Simulation summary

PET-OMAD-S (machine-learned potential) predicts that AlW<sub>3</sub> (Pm-3n, #223) has an aggregate compressional wave velocity V<sub>P</sub> of 5.153 km s⁻¹, a v<sub>t</sub> (polycrystal) of 2.857 km s⁻¹ and a Debye temperature from elastic constants of 382.4 K.
PET-OMat-S (machine-learned potential) gives rock-salt VN (Fm-3m) an aggregate compressional wave velocity V<sub>P</sub> of 8.843 km s⁻¹, a v<sub>t</sub> (polycrystal) of 4.909 km s⁻¹ and a Debye temperature from elastic constants of 789.1 K. In the lab, VN (Fm-3m) shows a Debye temperature of 527 K (NaCl type, 298 K, diffraction, X-ray Debye-Waller factors).
MACE-MPA-0 (machine-learned potential) predicts that Co<sub>8</sub>CN (Fm-3m, #225) has an aggregate compressional wave velocity V<sub>P</sub> of 6.455 km s⁻¹, a v<sub>t</sub> (polycrystal) of 3.596 km s⁻¹ and a Debye temperature from elastic constants of 552.0 K.
PET-OMat-S (machine-learned potential) gives Co<sub>4</sub>NiMgO<sub>8</sub> (F-43m, #216) an aggregate compressional wave velocity V<sub>P</sub> of 7.005 km s⁻¹, a v<sub>t</sub> (polycrystal) of 3.257 km s⁻¹ and a Debye temperature from elastic constants of 513.6 K.
MEAM (force field) gives CoMn (Pm-3m, #221) an aggregate compressional wave velocity V<sub>P</sub> of 5.148 km s⁻¹, a v<sub>t</sub> (polycrystal) of 1.977 km s⁻¹ and a Debye temperature from elastic constants of 296.8 K.
SevenNet-0+D3(BJ) (machine-learned potential) gives half-Heusler NiTiGe (F-43m, #216) an aggregate compressional wave velocity V<sub>P</sub> of 5.552 km s⁻¹, a v<sub>t</sub> (polycrystal) of 2.260 km s⁻¹ and a Debye temperature from elastic constants of 310.6 K.
PBEsol gives gamma-Fe (remark: not the ground state; doubtful) an aggregate compressional wave velocity V<sub>P</sub> of 7.683 km s⁻¹, a v<sub>t</sub> (polycrystal) of 4.496 km s⁻¹ and a Debye temperature from elastic constants of 691.4 K. When Fe (Im-3m) is measured, the longitudinal speed of sound is 5950 m/s (298 K, electrolytic iron), the transverse speed of sound is 3.26 km/s and the Debye temperature is 467 K (bulk Fe, approximate value).
SevenNet-0 (machine-learned potential) predicts that Ni<sub>2</sub>Th (Fd-3m, #227) has an aggregate compressional wave velocity V<sub>P</sub> of 3.437 km s⁻¹, a v<sub>t</sub> (polycrystal) of 0.941 km s⁻¹ and a Debye temperature from elastic constants of 126.0 K.
PET-OMat-S+D3(BJ) (machine-learned potential) gives Zn4TeSe3 (P-43m) an aggregate compressional wave velocity V<sub>P</sub> of 4.141 km s⁻¹, a v<sub>t</sub> (polycrystal) of 2.190 km s⁻¹ and a Debye temperature from elastic constants of 252.6 K.
optB88-vdW predicts that rocksalt SnSe (Fm-3m, #225) has an aggregate compressional wave velocity V<sub>P</sub> of 3.897 km s⁻¹, a v<sub>t</sub> (polycrystal) of 2.243 km s⁻¹ and a Debye temperature from elastic constants of 242.1 K. In the lab, SnSe (Pnma) shows a transverse speed of sound of 1250 m/s (ultrasonic pulse echo). In the lab, SnSe (orthorhombic, Pnma) shows a Debye temperature of 210 K (80 K). In the lab, SnSe (α, Pnma) shows a longitudinal speed of sound of 2717 m/s.
PET-MAD-S 1.6 (machine-learned potential) predicts that LiBr (Fm-3m, #225) (in the LiCl lattice) has an aggregate compressional wave velocity V<sub>P</sub> of 5.070 km s⁻¹, a v<sub>t</sub> (polycrystal) of 2.874 km s⁻¹ and a Debye temperature from elastic constants of 371.7 K. As measured, unstrained LiBr (NaCl structure, Fm-3m) has a Debye temperature of 249 K (298 K, from elastic constants, from room-temperature elastic constants). As measured, unstrained LiBr (rock salt, Fm-3m) has a longitudinal speed of sound of 3.613 km/s (300 K, Hill average of single-crystal elastic constants, ultrasonic pulse) and a transverse speed of sound of 2.059 km/s (300 K, Hill average of single-crystal elastic constants, ultrasonic pulse).
LDA predicts that B1 CdTe has an aggregate compressional wave velocity V<sub>P</sub> of 3.694 km s⁻¹, a v<sub>t</sub> (polycrystal) of 1.921 km s⁻¹ and a Debye temperature from elastic constants of 215.2 K. In the lab, CdTe (cubic, F-43m) shows a Debye temperature of 162 K (300 K). In the lab, CdTe (zincblende, F-43m) shows a longitudinal speed of sound of 3.4 km/s (300 K) and a transverse speed of sound of 1.7 km/s (300 K).
PBE gives PtAu (P-6m2) an aggregate compressional wave velocity V<sub>P</sub> of 3.593 km s⁻¹, a v<sub>t</sub> (polycrystal) of 1.554 km s⁻¹ and a Debye temperature from elastic constants of 203.8 K.
PET-OMat-S (machine-learned potential) gives Hf<sub>5</sub>SiN<sub>8</sub> (F-43m, #216) an aggregate compressional wave velocity V<sub>P</sub> of 5.854 km s⁻¹, a v<sub>t</sub> (polycrystal) of 3.054 km s⁻¹ and a Debye temperature from elastic constants of 438.3 K.
PET-OMat-S (machine-learned potential) gives L12 Al<sub>3</sub>Y an aggregate compressional wave velocity V<sub>P</sub> of 6.328 km s⁻¹, a v<sub>t</sub> (polycrystal) of 3.900 km s⁻¹ and a Debye temperature from elastic constants of 476.9 K.
SevenNet-l3i5 (machine-learned potential) gives Cr<sub>3</sub>Si (Fm-3m, #225) an aggregate compressional wave velocity V<sub>P</sub> of 6.686 km s⁻¹, a v<sub>t</sub> (polycrystal) of 2.897 km s⁻¹ and a Debye temperature from elastic constants of 430.0 K. When Cr3Si (Pm-3n) is measured, the Debye temperature is 439 K (film, Bloch-Grüneisen fit with parallel resistor, resistivity fit).
PET-OMAD-S (machine-learned potential) gives PbLi<sub>3</sub> (Fm-3m, #225) (in the Li<sub>3</sub>Ge lattice) an aggregate compressional wave velocity V<sub>P</sub> of 3.672 km s⁻¹, a v<sub>t</sub> (polycrystal) of 1.891 km s⁻¹ and a Debye temperature from elastic constants of 257.4 K.
BLYP predicts that YPtBi (F-43m) has an aggregate compressional wave velocity V<sub>P</sub> of 3.515 km s⁻¹, a v<sub>t</sub> (polycrystal) of 1.859 km s⁻¹ and a Debye temperature from elastic constants of 206.7 K. Measurements on YPtBi (F-43m) find a Debye temperature of 222 K (single crystal, calorimetric, relaxation calorimetry).
SevenNet-0 (machine-learned potential) predicts that half-Heusler NiTiSb has an aggregate compressional wave velocity V<sub>P</sub> of 5.195 km s⁻¹, a v<sub>t</sub> (polycrystal) of 2.468 km s⁻¹ and a Debye temperature from elastic constants of 317.9 K.
SevenNet-0 (machine-learned potential) predicts that Zn4Te3Se (Pm-3m) has an aggregate compressional wave velocity V<sub>P</sub> of 3.517 km s⁻¹, a v<sub>t</sub> (polycrystal) of 1.765 km s⁻¹ and a Debye temperature from elastic constants of 207.9 K.
MACE-MPA-0 (machine-learned potential) predicts that MgLa<sub>3</sub> (Pm-3m, #221) has an aggregate compressional wave velocity V<sub>P</sub> of 2.858 km s⁻¹, a v<sub>t</sub> (polycrystal) of 1.681 km s⁻¹ and a Debye temperature from elastic constants of 171.2 K.
PET-MAD-S 1.6 (machine-learned potential) gives Cd<sub>3</sub>Na (Pm-3m, #221) an aggregate compressional wave velocity V<sub>P</sub> of 2.758 km s⁻¹, a v<sub>t</sub> (polycrystal) of 1.371 km s⁻¹ and a Debye temperature from elastic constants of 161.7 K.
SevenNet-0+D3(BJ) (machine-learned potential) predicts that Ti5SiN8 (F-43m) has an aggregate compressional wave velocity V<sub>P</sub> of 9.077 km s⁻¹, a v<sub>t</sub> (polycrystal) of 4.489 km s⁻¹ and a Debye temperature from elastic constants of 690.0 K.
PBE gives L12 Sn<sub>3</sub>La (Pm-3m, #221) an aggregate compressional wave velocity V<sub>P</sub> of 3.509 km s⁻¹, a v<sub>t</sub> (polycrystal) of 1.924 km s⁻¹ and a Debye temperature from elastic constants of 210.3 K. In the lab, it shows a Debye temperature of 205 K (calorimetric, experimental value quoted from Bucher et al.).